{"compound": "Pr2Mg7Bi6", "space_group": "P3m1", "method": "r²SCAN", "mean atomic volume [Å³/atom]": 29.9}
{"compound": "CdAgTlSe2", "space_group": "P-3m1, No. 164", "method": "r²SCAN+rVV10", "mean atomic volume [Å³/atom]": 26.8}
{"compound": "LaAuAs2", "space_group": "P21/m", "method": "r²SCAN", "mean atomic volume [Å³/atom]": 24.2}
{"compound": "AlAcSi2", "space_group": "P-3m1, No. 164", "method": "r²SCAN", "mean atomic volume [Å³/atom]": 23.3}
{"compound": "Li5BiS4", "space_group": "P21/m", "method": "r²SCAN+rVV10", "mean atomic volume [Å³/atom]": 18.4}
{"compound": "FeMnLiCl6", "space_group": "C2, No. 5", "method": "r²SCAN+U", "mean atomic volume [Å³/atom]": 20.7}
{"compound": "BaNaCsBr4", "space_group": "Pnma, No. 62", "method": "HSEsol", "mean atomic volume [Å³/atom]": 43.6}
{"compound": "Rh2MgSe4", "space_group": "Fd-3m, No. 227", "method": "r²SCAN", "mean atomic volume [Å³/atom]": 21.4}
{"compound": "Cd3FeS4O16", "space_group": "Pm, No. 6", "method": "r²SCAN", "mean atomic volume [Å³/atom]": 12.0}
{"compound": "VCr4MnS8", "space_group": "C2/m, No. 12", "method": "r²SCAN", "mean atomic volume [Å³/atom]": 17.1}
{"compound": "LiOH", "space_group": "P4mm", "method": "r²SCAN+rVV10", "mean atomic volume [Å³/atom]": 8.1, "observed": "LiOH (P4/nmm): volume 9.08 Å³/atom (diffraction)"}
{"compound": "VUO5", "space_group": "P2221, No. 17", "method": "r²SCAN+rVV10", "mean atomic volume [Å³/atom]": 13.1, "observed": "VUO5 (Pbcm): volume 13.12 Å³/atom (diffraction)"}